Q: What does SevenNet-l3i5 (machine-learned potential) give for Nb3W5 in C2, #5 (remark: without LO-TO splitting)?
A: The top optical phonon is 211 cm-1.

Task: estimate the r2SCAN result for NbWIrCu in Pmm2, #25.
Answer: volume 15 Å³/atom

Q: What does PBEsol give for defect chalcopyrite manganese thiogallate?
A: The net moment is 0.7 μB/atom.

Task: estimate the HSE06 result for SrMgNiGa in R3m.
Answer: density of states within about 0.2 eV of the Fermi level 0.453 states/eV per atom and mean Fermi velocity 6.292 10⁵ m/s

Q: What does PET-OMAD-S (machine-learned potential) give for Ta2WMoC4 in P3m1?
A: The volume is 11 Å³/atom.

Q: What does SCC-DFTB (tight binding) give for BC8 silicon (under +1.8% shear between [001] and [110])?
A: The energy relative to the unstrained cell is 0.929 meV/atom and the shear stress is 0.915 GPa.

Task: estimate the LDA result for ditantalum nitride in P63/mmc, #194 (at the lattice parameters of Re2N).
Answer: theoretical band gap 0.0 eV
In the lab, unstrained Ta2N (hexagonal, P63/mmc) shows a band gap of 0 eV (metallic, no gap).

Q: What does r2SCAN+rVV10 give for α-germanium selenide ((001)-plane biaxial strain: -0.5%)?
A: The lattice constant a is 10.91 Å, the lattice constant b is 3.781 Å, the lattice constant c is 4.568 Å, the density is 5.342 g/cm³, the mean distance to the nearest neighbour is 2.556 Å and the shortest distance from Se to its first shell of neighbours is 2.556 Å.
Experiment gives GeSe (Pnma) a = 10.818, b = 3.833, c = 4.388 Å (powder XRD, on the paper's own axes). Experiment gives unstrained GeSe (Pnma) a density of 5.6 g/cm³.

Q: What does r2SCAN give for Sc2NiZnSi2 in Pmm2?
A: The energy of formation is -0.7 eV/atom.

Task: estimate the r2SCAN result for PtPbPO6 in P312, #149 (at the lattice parameters of PtPbAsO6).
Answer: lowest optical phonon at the zone centre (negative if imaginary) 87.96 cm⁻¹

Task: estimate the r2SCAN result for Mg3ZnS3Se in P3m1.
Answer: lowest optical phonon at the zone centre (negative if imaginary) 50.06 cm⁻¹

Q: What does SevenNet-0 (machine-learned potential) give for CaNi in P63/mmc, #194?
A: The volume is 22 Å³/atom.

Task: estimate the r2SCAN+rVV10 result for YPO2S in P3m1.
Answer: theoretical smallest direct gap 2.666 eV

Q: What does PBEsol give for AgHgAsO4 in I-4, #82?
A: The lowest optical phonon at the zone centre (negative if imaginary) is -31.59 cm⁻¹.

Task: estimate the r2SCAN result for HgCdS2 in Cm, #8 (at the lattice parameters of HgZnS2).
Answer: mean distance to the nearest neighbour 2.432 Å and mean distance from the Cd site to its 4 nearest neighbours 2.475 Å

Q: What does LDA give for Sr2CuIn3 in Cm, #8 (at the lattice parameters of Sr2AuIn3)?
A: The density of states within about 0.2 eV of the Fermi level is 0.558 states/eV per atom.

Task: estimate the HSE06 result for TiAuCuZn in F-43m, #216.
Answer: elastic constant C44 87.85 GPa and Poisson's ratio (Hill average) 0.366

Task: estimate the HSE06 result for Na2HfSO6 in R-3.
Answer: volume 10 Å³/atom

Task: estimate the PET-MAD-S 1.6 (machine-learned potential) result for Ta2Al3Si in Fmmm, #69.
Answer: bulk modulus 100 GPa

Task: estimate the HSE06 result for RuGaGe in F-43m, #216.
Answer: density of states within about 0.2 eV of the Fermi level 0.468 states/eV per atom, mean Fermi velocity 8.436 10⁵ m/s, shear modulus (Hill average) 20.13 GPa, Young's modulus (Hill average) 57.74 GPa, elastic constant C11 164.5 GPa and elastic constant C12 137.4 GPa

Task: estimate the r2SCAN result for Al2NP in Cm, #8 (-3% strain applied along the [100] axis).
Answer: lattice constant a 11.08 Å, lattice constant b 3.463 Å, lattice constant c 6.109 Å, density 2.849 g/cm³, mean distance to the nearest neighbour 2.008 Å and shortest distance from P to its first shell of neighbours 2.284 Å

Task: estimate the PBEsol result for RbGeSbBr6 in P312.
Answer: theoretical band gap 2.5 eV

Q: What does HSE12 give for MnP-type nickel monosilicide (-2% strain applied along the [100] axis)?
A: The density of states within about 0.2 eV of the Fermi level is 0.176 states/eV per atom, the energy relative to the unstrained cell is 2.297 meV/atom and the uniaxial stress, positive in tension is -2.743 GPa.

Q: What does PBEsol give for BaCdOPo in P63mc, #186 ((10-10)-plane biaxial strain: +0.75%)?
A: The lowest optical phonon at the zone centre (negative if imaginary) is 27.76 cm⁻¹.

Task: estimate the PBEsol result for YInCu2O4 in P-3m1, #164 (periodic 1/1 multilayer).
Answer: highest zone-centre vibration of the computed cell 725.1 cm⁻¹, shear modulus (Hill average) 34.31 GPa, Young's modulus (Hill average) 94.63 GPa, Poisson's ratio (Hill average) 0.379, longitudinal speed of sound in a polycrystal 5.549 km/s and transverse speed of sound in a polycrystal 2.450 km/s

Q: What does PBEsol give for Hg3Mg3S5Te in P3m1, #156?
A: The volume is 25 Å³/atom.

Q: What does OFR2 give for RbNaCaH4 in I4mm, #107?
A: The hole mass (harmonic mean over directions) is 2.050 m_e.

Task: estimate the r2SCAN result for CaAg2Se2 in P-3m1, #164.
Answer: bulk modulus 57 GPa

Task: estimate the r2SCAN result for K2ZnGeCl6 in R3, #146 ((10-10)-plane biaxial strain: -1.5%).
Answer: lowest optical phonon at the zone centre (negative if imaginary) 33.71 cm⁻¹

Q: What does rVV10 give for WReTeSe3 in Pmn21, #31?
A: The energy of formation is -0.1 eV/atom.

Task: estimate the r2SCANh+SOC result for CaSe3 in Pc (on the lattice of BaSe3) (remark: doubtful: it relaxed to a cell whose proportions differ from the given one's by over 8%).
Answer: theoretical band gap 1.6 eV

Q: What does PET-OMat-S (machine-learned potential) give for Al2AsSb in C222?
A: The elastic Debye temperature is 325.3 K.